First-principles data

CaMg3Se4 (Cm), external pressure of 3 GPa
functional: DFT-PBEsol
ε_s: 10.0

Al6Si5 (R-3c), (0001)-plane biaxial strain: -0.8%
functional: MACE-MPA-0 (machine-learned potential)
remark: without LO-TO splitting
ω_max(Γ): 377 cm-1

Ag2Ni2AsP (P4mm)
functional: hybrid DFT (HSE06)
remark: doubtful: it includes the strain energy of another functional's geometry
formation energy: -0.09 eV/atom

BaAuZn2Si (I4mm)
functional: DFT-PBEsol
atomic volume: 20.7 Å³/atom

YBiO2Se (Cmcm)
functional: revTPSS
m_h* (harmonic average over directions): 0.593 mₑ

CaTc2O8 (P-3m1)
functional: PET-OMat-S+D3(BJ) (machine-learned potential)
atomic volume: 15.5 Å³/atom

HgCd3S2Se2 (R3m)
functional: DFT (r2SCAN)
formation energy: -0.53 eV/atom

NiPt2Co (P4/mmm)
functional: DFT (r2SCAN)
net magnetic moment μ: 0.96 μB/atom

magnesium germanium diphosphide (MgGeP2) (I-42d), external pressure of 1.5 GPa
functional: hybrid DFT (HSE06)
minimum optical phonon frequency ω_min at the Γ point (imaginary modes negative): 111.4 cm-1

LiSeO3F (C2/m), lattice parameters set to LiSO3F values
functional: HSE06+D3(BJ)
calculated smallest direct gap: 6.125 eV

L12 PtCo3
functional: WC
formation energy: -0.03 eV/atom

AgGeNO (Pmc21)
functional: hybrid DFT (HSE06)
calculated E_g: 2.05 eV

Sn9Si (R3m)
functional: DFT (LDA)
DOS within ~0.2 eV of E_F: 0.069 states/eV per atom

Na2CaHfTe4 (P2/m), (001)-plane biaxial strain: -2.4%
functional: hybrid DFT (HSE06)
minimum optical phonon frequency ω_min at the Γ point (imaginary modes negative): 49.92 cm-1

Mg3HgSe2Te2 (R3m)
functional: DFT (r2SCAN)
calculated smallest direct gap: 0.912 eV

LaZn2HgSi (I4mm)
functional: hybrid DFT (HSE06)
formation energy: -0.47 eV/atom

zinc-blende CdS (F-43m), -1% uniaxial strain along [110]
functional: SOGGA11-X
calculated E_g: 3.86 eV
expt.: unstrained CdS (cubic, F-43m): band gap 2.5 eV (direct)

MgPtPdGa (Pmmm)
functional: DFT-PBEsol
bulk resistivity at room temperature: 8.0 μΩ cm

MoCu3 (Pmmm)
functional: SG4
average electron speed at the Fermi level: 3.759 10⁵ m/s

VClBr3 (Pmn21), external pressure of 3 GPa
functional: r²SCAN+D3(BJ)
net magnetic moment μ: 0.20 μB/atom

SnZn4S5 (Imm2)
functional: DD-RSH-CAM+SOC
calculated smallest direct gap: 1.959 eV

InGa2P3 (Cmc21), (100)-plane biaxial strain: +2.4%
functional: DFT-PBEsol
minimum optical phonon frequency ω_min at the Γ point (imaginary modes negative): 53.34 cm-1

Pt4SiGe (Imma)
functional: DFT (r2SCAN)
remark: without LO-TO splitting
ω_max(Γ): 452 cm-1

orthorhombic tungsten monophosphide, (010)-plane biaxial strain: +2%
functional: DFT (r2SCAN)
a-axis lattice constant: 5.852 Å
unit-cell edge length b: 3.218 Å
length of lattice vector c: 6.331 Å
volumetric mass density: 11.97 g cm⁻³
avg. NN distance r_NN: 2.484 Å
shortest bond length from P to its first coordination sphere: 2.484 Å
expt.: WP (Pnma): a = 5.732, b = 3.249, c = 6.225 Å (single crystal, 120 K, single-crystal XRD, on the paper's own axes); unstrained WP (MnP-type, Pnma): density 12.3 g/cm³